Calculated properties

TiRu (Pm-3m, cubic), same cell size and shape as ScRu by GGA-PBE => electronic density of states near the Fermi level (within about 0.2 eV) 0.265 states/eV per atom, average vF 6.114 10⁵ m/s, direction-averaged Drude plasma frequency 3.928 eV, ρ × λ (directional average) 19.81 10⁻¹⁶ Ω m²
In₃GaSe₃S, nanosheet, in-plane strain: +0.75%, biaxial by GGA-PBEsol => me* 0.20 m₀
LuNbO₄ (Cmmm, orthorhombic) by r²SCAN => V/N 12.8 Å³/atom
YSi (Pm-3m) by LDA (VWN) (remark: doubtful: it includes the strain energy of another functional's geometry) => E − E(Cmcm) 446.9 meV per atom
AuGa₃ (I4/mmm, tetragonal) by GGA-PBEsol => V/N 17.2 Å³/atom
RbKCa₂F₆ (Fm-3m, cubic), uniaxially strained by +3% along [001], zero transverse strain by r²SCAN => computed band-gap energy 7.07 eV
Mo₃C₂ (P6₃/mmc, hexagonal) by GGA-PBEsol => V/N 11.9 Å³/atom
Mg3CdN2I2 (Cmm2) by PET-OMat-S (machine-learned potential) => ΔEf -0.53 eV atom⁻¹
Ge₂InSbTe₅ (P-3m1, trigonal) by LDA => V/N 28.4 Å³/atom
ordered CdSe₀.₅Te₀.₅ (P3m1, trigonal) by GGA-PBEsol => ΔEf -0.46 eV atom⁻¹
PdNiZn2 (Pmmm), +3.6% shear strain between [100] and [001] by optB86b-vdW => electronic density of states near the Fermi level (within about 0.2 eV) 0.273 states/eV per atom, average vF 8.051 10⁵ m/s, strain energy per atom 2.723 meV per atom, shear stress component 1.998 GPa
Li₂CoMn₃O₈ (R3m, rhombohedral), biaxially strained by -0.5% in the (0001) plane by GGA-PBEsol => out-of-plane strain ε⊥ for the (0001) orientation 0.411 %
TiTaS₂Te₂, nanosheet, in-plane strain: +1%, biaxial by GGA-PBEsol => mean nearest-neighbour (NN) spacing 2.543 Å, vertical height h between the lowest and highest atoms 3.759 Å, minimum first-shell distance around Ta 2.456 Å, d_max from Ta to its first coordination shell 2.456 Å
SrTiSi₂ (Pmc2₁, orthorhombic) by GGA-PBE => computed band-gap energy 0.00 eV
InN (F-43m, cubic), biaxially strained by +1% in the (111) plane by GGA-PBE => computed band-gap energy 0.00 eV [measured: unstrained InN (zincblende, F-43m): band gap 0.61 eV (direct)]
hcp La (P63/mmc), -0.8% biaxial strain in the (0001) plane by PET-OMat-S (machine-learned potential) => strain energy per atom 0.591 meV per atom, average in-plane stress (tensile positive) -0.324 GPa
L10 NiFe, under 6 GPa pressure by GGA-PBE => computed band-gap energy 0.00 eV
ordered Mg₀.₇₅Zn₀.₂₅O (Pm-3m, cubic), +0.75% [001]/[110] shear strain by r²SCAN => strain energy per atom 0.231 meV per atom, shear stress component 1.041 GPa
Fe₆PtCu (P4/mmm, tetragonal) by PET-OMat-S (machine-learned potential) => B0 137 GPa
Hf3W3Zr2C4 (P3m1) by BLYP => computed band-gap energy 0.00 eV
HfMoS₃Te (P3m1, trigonal), biaxially strained by +1% in the (0001) plane by optB88-vdW => electronic density of states near the Fermi level (within about 0.2 eV) 0.247 states/eV per atom
ScBiO2Te (I4mm) by GGA-PBE (remark: without LO-TO splitting) => highest phonon wavenumber at q = 0 (without LO–TO splitting) 457 cm^-1
ordered W₀.₅Mo₀.₅N (P-3m1, trigonal), biaxially strained by +1% in the (11-20) plane by GGA-PBEsol => lattice parameter along the a axis 2.845 Å, c-axis lattice parameter 5.745 Å, D_calc 12.80 g cm⁻³, mean nearest-neighbour (NN) spacing 2.174 Å, minimum first-shell distance around W 2.172 Å, d_max from W to its first coordination shell 2.175 Å
HfSiO₄ (R-3m, rhombohedral) by SevenNet-0 (machine-learned potential) => V/N 9.5 Å³/atom [measured: HfSiO4 (I41/amd): volume 10.73 Å³/atom (diffraction)]